Computed values

GGA-PBE run on hexagonal Fe₂NiBe₃ (space group P6₃/mmc, #194) finished: largest atomic moment = 2.04 μB, magnetisation = 0.83 T, size of the spin polarisation at Fermi level = 20 %, lead of parallel spins over the best other order = 27 meV per magnetic atom
r²SCAN run on orthorhombic YCrS₃ (space group Pnma, #62) (remark: the magnetic order is undecided) finished: largest atomic moment = 2.73 μB, magnetisation = 0.37 T, lead of parallel spins over the best other order = 0.0 meV per magnetic atom
r²SCAN run on orthorhombic Ba₁₃Ni₂Zn₄ (space group Immm, #71) finished: largest atomic moment = 0.30 μB, magnetisation = 0.04 T, size of the spin polarisation at Fermi level = 4 %
r²SCAN run on tetragonal UCo₂B₂ (space group I4/mmm, #139) finished: largest atomic moment = 1.74 μB, magnetisation = 0.00 T, size of the spin polarisation at Fermi level = 0.0 %, lead of parallel spins over the best other order = -78 meV per magnetic atom
r2SCAN+U run on rhombohedral Fe₂ScVO₆ (space group R3, #146) finished: largest atomic moment = 3.98 μB, magnetisation = 1.32 T
r2SCAN+U run on tetragonal Ba₆Ni₂O₉ (space group I4/m, #87) finished: largest atomic moment = 1.86 μB, magnetisation = 0.00 T, lead of parallel spins over the best other order = -1 meV per magnetic atom
r²SCAN run on orthorhombic EuPd₂Ga (space group Cmcm, #63) (remark: the magnetic order is undecided) finished: largest atomic moment = 6.74 μB, magnetisation = 1.04 T, size of the spin polarisation at Fermi level = 43 %, lead of parallel spins over the best other order = 2 meV per magnetic atom
r2SCAN+rVV10 run on AgUCl4 (space group P3) finished: largest atomic moment = 2.74 μB, magnetisation = 0.09 T, lead of parallel spins over the best other order = -3 meV per magnetic atom
r2SCAN+U run on monoclinic BaCrTeO₆ (space group Cc, #9) finished: largest atomic moment = 1.69 μB, magnetisation = 0.00 T, lead of parallel spins over the best other order = -2 meV per magnetic atom
r2SCAN+U run on orthorhombic Cs₃NiO₄ (space group Pnma, #62) finished: largest atomic moment = 2.07 μB, magnetisation = 0.00 T, lead of parallel spins over the best other order = -5 meV per magnetic atom
r2SCAN+U run on FeO (space group I-4m2) finished: largest atomic moment = 3.27 μB, magnetisation = 0.00 T, lead of parallel spins over the best other order = -151 meV per magnetic atom [observed: FeO (Fm-3m): ordered moment = 4.03 μB (for Fe, for the composition Fe₀.₉₉O, at 8 K, by neutron diffraction, on a powder)]
r2SCAN+rVV10 run on rhombohedral RbCrS₂ (space group R-3m, #166) (remark: the magnetic order is undecided) finished: largest atomic moment = 2.84 μB, magnetisation = 0.41 T, lead of parallel spins over the best other order = 0.0 meV per magnetic atom